First-principles data

Compound	Space group	System	Functional	Volume [Å3/atom]	measured
LuHf2TaO8	C2	-	r²SCAN	11.6	-
K2CoO3	Cmcm	-	r²SCAN	17.9	-
Ti2NiSi2	P4/mbm	-	r²SCAN	13.7	-
Li3Fe5S8	P1	-	r²SCAN	19.6	-
NaHgSb	P6_3/mmc	-	HSEsol	28.4	-
ReFeP	P-62m	non-spin-polarized	r²SCAN	11.7	-
CuTaO3	R-3c	-	vdW-DF-cx	11.0	-
K2MoCl4	I4/mmm	-	r²SCAN+rVV10	28.0	-
Rb3Sb2Br9	P-3m1	-	r²SCAN	37.2	volume = 37.89 Å³/atom (diffraction)
MgFe2F7	P1	-	r²SCAN+U	11.7	-
Na2FeTeO6	R3	-	r²SCAN+U	12.2	-
CaSnF6	Cmcm	-	r²SCAN	20.5	-
NaMn2AsSe	P4mm	-	r²SCAN	24.4	-
YTa3Ir2B4	Pmmm	-	PBE	12.9	-
BiB2O3F3	P1	-	HSE06	12.4	-
Cu3Au2O6	C2	-	r²SCAN	12.5	-
rock-salt SiC	Fm-3m	-	r²SCAN	8.2	SiC (R3m): volume = 10.36 Å³/atom (diffraction)
Ba5Ta4S15	C2/c	-	r²SCAN	24.9	-
D022 HfGa3	-	-	r²SCAN	16.8	volume = 17.01 Å³/atom (diffraction)
Fe3Cr7O16	P1	-	HSE06	9.8	-
ThReSi	I4_1md	-	r²SCAN	21.3	-
Tb2Mg	I4/mmm	-	PBE	29.1	-
CaCd2	Fd-3m	-	PBE	25.9	-
MgMnF6	Fm-3m	-	PBE	14.0	-